ScInCrF$_{6}$ (space group C2), (1 0 0)-oriented surface, 8.7 Å thick by HSE → ionisation energy 6.4 eV
CsClF6 (space group R-3), (11-20) surface, 3.9 Å film by r²SCAN → ionisation energy 8.0 eV
TiGa$_{2}$F$_{8}$ (space group C2/m), (0 1 0)-oriented surface, 6.9 Å thick by GGA-PBEsol → ionisation energy 7.7 eV
MgPbSe2 (space group R3m), (11-20) surface, 8.0 Å film by GGA-PBEsol → ionisation energy 4.8 eV
BaBi2O6 (space group P-31m), (11-20) surface, 8.4 Å film by HSE → ionisation energy 8.1 eV
MgCdZnSe3 (space group P3m1), (11-20) surface, 4.2 Å film by HISS → ionisation energy 6.9 eV
KIrF$_{6}$ (space group R$\bar{3}$m), (11$\bar{2}$0)-oriented surface, 15.2 Å thick by mBEEF → ionisation energy 7.7 eV
zircon ScVO$_{4}$, (1 1 0)-oriented surface, 9.6 Å thick by r²SCAN → ionisation energy 8.1 eV
BaMg$_{2}$Bi$_{2}$ (space group I4/mmm), (1 0 1)-oriented surface, 8.8 Å thick by mBEEF → ionisation energy 4.5 eV
W2S3Se (space group Pc), sheet, 2 layers by LDA (remark: doubtful) → ionisation energy 4.8 eV
KZnP, (11$\bar{2}$0)-cut slab, ca. 8 Å thick by HSE → ionisation energy 4.3 eV
PbRuTeO6 (space group P312), (11-20) surface, 7.9 Å film by GGA-PBEsol → ionisation energy 5.7 eV
wurtzite CdSe (space group P63mc), (10-10) surface, 11.2 Å film by r²SCAN → ionisation energy 6.0 eV; vs experimental value: CdSe (P63mc): ionisation energy 6.6 eV (photoemission threshold)
ScBiO3 (space group P21/c), (001) surface, 15.0 Å film by r2SCAN+rVV10 → ionisation energy 5.6 eV
ZrPt$_{2}$Se$_{5}$Te (space group Cm), two-dimensional structure, 2-layer stack by r2SCAN+D3(BJ) (remark: doubtful) → ionisation energy 5.2 eV
Hf2PtSe4Te2, neutral Te vacancy (next to 3 Hf) in a sheet, 27-atom cell by LDA (remark: doubtful) → ionisation energy 5.4 eV
BaSr$_{2}$Fe$_{2}$O$_{6}$ (space group I4/mmm), (1 0 1)-oriented surface, 3.8 Å thick by LDA (remark: not the ground state) → ionisation energy 3.8 eV
YPo (space group Fm$\bar{3}$m), (10$\bar{1}$0)-oriented surface, 5.1 Å thick by HSE → ionisation energy 3.7 eV
Ba$_{4}$SbS$_{2}$ (space group Cmcm), (1 1 0)-oriented surface, 8.9 Å thick by r²SCAN → ionisation energy 1.9 eV
In$_{4}$Se$_{3}$S, two-dimensional structure by HSE (remark: doubtful) → ionisation energy 6.5 eV
Bi$_{2}$Ge$_{2}$O$_{7}$ (space group C2/m), (1 1 0)-oriented surface, 17.0 Å thick by HSE12 → ionisation energy 7.2 eV
Ge$_{2}$Si (space group P2$_{1}$), (1 0 0)-oriented surface, hydrogen-terminated film, 11.7 Å thick by LDA → ionisation energy 5.1 eV
Ca$_{4}$O$_{3}$F$_{2}$ (space group C2/m), (1 1 0)-oriented surface, 12.6 Å thick by r²SCAN → ionisation energy 4.0 eV
MgSO4 (space group I41/amd), (110) surface, 7.0 Å film by GGA-PBEsol → ionisation energy 7.9 eV
Ba$_{2}$Zn$_{2}$SiSn (space group P$\bar{6}$m2), (11$\bar{2}$0)-oriented surface, 6.7 Å thick by HISS → ionisation energy 3.5 eV
SbInSeTe$_{2}$ (space group R3m), two-dimensional structure, 1 layer thick by rev-vdW-DF2 (remark: doubtful) → ionisation energy 5.0 eV
BeZnS$_{2}$, (11$\bar{2}$0)-cut slab, film thickness ~7 Å, {110}-oriented with respect to the parent cubic axes by r2SCAN+rVV10 → ionisation energy 6.6 eV
MgCdZnS3 (space group P63mc), (10-10) surface, 3.4 Å film by GGA-PBEsol → ionisation energy 5.0 eV
SrGeOSe$_{2}$ (space group P2$_{1}$2$_{1}$2$_{1}$), (1 0 0)-oriented surface, 9.3 Å thick by HSE → ionisation energy 6.0 eV
Li$_{2}$BaSrSb$_{2}$ (space group P$\bar{3}$m1), (11$\bar{2}$0)-oriented surface, 7.2 Å thick by HSE → ionisation energy 3.8 eV
MgBeZn2O4 (space group I-42m), (100) surface, 4.4 Å film by GGA-PBEsol → ionisation energy 5.6 eV
ZnHfN2 (space group I-42d), (110) surface, 6.6 Å film by HSE → ionisation energy 4.4 eV